Calculated properties

compound; symmetry; case; theory; remark; result; expt.
Cd2Nb2O7; C2/m; -; DFT-PBEsol; -; volume 15.1 Å³/atom; Cd2Nb2O7 (Fd-3m): volume = 12.67 Å³/atom (diffraction)
ScICl; P1; +0.75% (001) biaxial strain; r2SCAN+D3(BJ); -; volume 29.6 Å³/atom; -
In3Ga2AsSb4; R3m; -0.5% (0001) biaxial strain; DFT-PBEsol; -; volume 30.7 Å³/atom; -
GeSbTe3; R-3; -; MACE-MPA-0+D3(BJ) (machine-learned potential); -; volume 31.1 Å³/atom; -
Cd5OS4; I-4m2; -; r2SCANh; -; theoretical band gap 1.72 eV; -
MoIrAu; P2_1/m; -; TM; -; volume 15.3 Å³/atom; -
ZnTiCl6; Fm-3m; -; DFT-PBEsol; doubtful; hole mass (harmonic mean over directions) 1.273 m_e; -
BaSrZr2O6; R3m; -; rigid-ion Morse (force field); doubtful; lowest optical phonon at the zone centre (negative if imaginary) -68.02 cm⁻¹; -